DFT results

We ran HSE06 on BeZn3Se4 [Pm] (+2.4% biaxial strain in the (010) plane, other dimensions held) and found that its calculated smallest direct gap is 2.595 eV. We ran MN15 on orthorhombic Ba5Se4Te [Immm] (lattice parameters set to Pb5Se4Te values) and found that its calculated smallest direct gap is 2.929 eV. We ran r²SCAN on rhombohedral Mg2Pb3S3Se2 [R-3m] (+1% equibiaxial strain in (10-10)) and found that its calculated smallest direct gap is 1.335 eV. When InGaAl2Sb4 [Cm] is calculated with DD-r2SCANH, the calculated smallest direct gap is 1.048 eV. We ran GW (G0W0@PBE) on trigonal InAlN2 [P3m1] and found that its calculated smallest direct gap is 1.923 eV. In experiments on Al0.5In0.5N (alloy, wurtzite, P63mc), the optical gap is 2.56 eV (film, sputtered on sapphire, degenerate n-type 10^20-10^21 cm-3, Burstein-Moss shifted). We ran GLLB-SC on trigonal Mg2HgZnS4 [P3m1] and found that its calculated smallest direct gap is 2.399 eV. When scheelite-type yttrium orthovanadate is calculated with RS-DDH, the calculated smallest direct gap is 4.667 eV. When YVO4 (I41/amd) is measured, the band gap is 3.7 eV (phosphor host, Eu activated). We ran HSE06 on tetragonal Sr2MgCrO6 [I4/m] (remark: doubtful) and found that its calculated smallest direct gap is 1.540 eV. When Ga4Al3PAs6 [R3m] (-1.5% uniaxial strain along [0001]) is calculated with DD-r2SCANH, the calculated smallest direct gap is 1.839 eV. We ran mBEEF on NaCuS [P4/nmm] and found that its calculated smallest direct gap is 1.055 eV. We ran r²SCAN on monoclinic GaAl3P3Sb [Cm] and found that its calculated smallest direct gap is 0.663 eV. We ran HSE06 on orthorhombic CsRbAgSb [Ama2] (+1.5% equibiaxial strain in (001)) and found that its calculated smallest direct gap is 1.709 eV. We ran CAM-B3LYP on trigonal MgZn2O3 [P31m] and found that its calculated smallest direct gap is 6.394 eV. In experiments on MgZn2O3 (alloy, P63mc), the band gap is 3.99 eV (film, optical transmission). When trigonal GaAlBP3 [P3m1] is calculated with AM05, the calculated smallest direct gap is 1.116 eV. When monoclinic thallium hexafluoroantimonate [C2/m] (+1% equibiaxial strain in (001)) is calculated with HSE06, the calculated smallest direct gap is 5.539 eV. When rhombohedral zinc silicon nitride [R3m] (-0.5% equibiaxial strain in (10-10)) is calculated with r2SCAN+D3(BJ), the calculated smallest direct gap is 1.197 eV. When rhombohedral Mg4ZnTe5 [R3m] is calculated with DD-RSH-CAM+SOC, the calculated smallest direct gap is 2.817 eV. When tetragonal RbAgCdTe2 [I-4m2] is calculated with DD-r2SCANH, the calculated smallest direct gap is 2.046 eV. We ran HSE06 on rhombohedral HgSnF6 [R-3] and found that its calculated smallest direct gap is 4.401 eV. When tetragonal Be2SSe [P-4m2] is calculated with HSE06, the calculated smallest direct gap is 3.657 eV. We ran sX-LDA on tetragonal LiSbTe2 [P4mm] (remark: doubtful: the gap is so narrow that the bands may be crossed or inverted) and found that its calculated smallest direct gap is 0.059 eV. We ran r2SCAN0 on rhombohedral Sb2Se2Te [R3m] (-0.5% uniaxial deformation along [0001]) (remark: doubtful: the step to a band edge, which was taken from another method's bands, may not hold here) and found that its calculated smallest direct gap is 0.781 eV. When monoclinic KBiO2 [C2/c] (+1% equibiaxial strain in (010)) is calculated with mTASK, the calculated smallest direct gap is 3.094 eV. When rhombohedral magnesium cyanamide [R-3m] (under biaxial strain of +2.25% in the (0001) plane, other dimensions fixed) is calculated with HSE06, the calculated smallest direct gap is 5.727 eV, the energy relative to the unstrained cell is 6.038 meV/atom and the mean in-plane stress, positive in tension is 4.059 GPa. When tetragonal Ba4SrO5 [I4/m] is calculated with PBEsol, the calculated smallest direct gap is 1.985 eV. We ran M06-2X on monoclinic Sc2YN3 [P2_1/m] and found that its calculated smallest direct gap is 3.614 eV. We ran PBEsol+D3 on BeAg2GeTe3Se [P1] (+3% biaxial strain in the (001) plane) and found that its calculated smallest direct gap is 0.363 eV. When CsCdCuSe2 [Cmme] is calculated with DD-RSH-CAM, the calculated smallest direct gap is 3.853 eV. When trigonal Cs2LiAlCl6 [P-3m1] is calculated with PBEsol, the calculated smallest direct gap is 4.719 eV. When CABB double perovskite (at 6 GPa) is calculated with HSE03, the calculated smallest direct gap is 3.027 eV. Experiment gives Cs2AgBiBr6 (Fm-3m) a smallest direct gap of 2.5 eV (film, optical absorption). We ran r²SCAN on Sr2Ca2SbBiO [I4mm] (-1% uniaxial strain along [001]) and found that its calculated smallest direct gap is 1.270 eV. When cristobalite-type boron arsenate (+2.4% equibiaxial strain in (110)) is calculated with evGW0@r2SCAN, the calculated smallest direct gap is 8.779 eV.